{"formula": "Tl2SeO4", "sg": "Pnma", "xc": "r²SCAN", "polycrystalline shear modulus G [GPa]": 7.29, "polycrystalline Young's modulus E [GPa]": 19.9, "effective isotropic Poisson ratio": 0.364, "c11 [GPa]": 36.8, "c12 [GPa]": 18.4, "c13 [GPa]": 15.7}
{"formula": "cubic AlN", "sg": "F-43m", "xc": "GGA-PBE", "remark": "without LO-TO splitting", "highest optical phonon frequency at Γ [cm⁻¹]": 635, "experiment": "AlN (F-43m): highest zone-centre phonon 646 cm⁻¹ (film, infrared spectroscopic ellipsometry)"}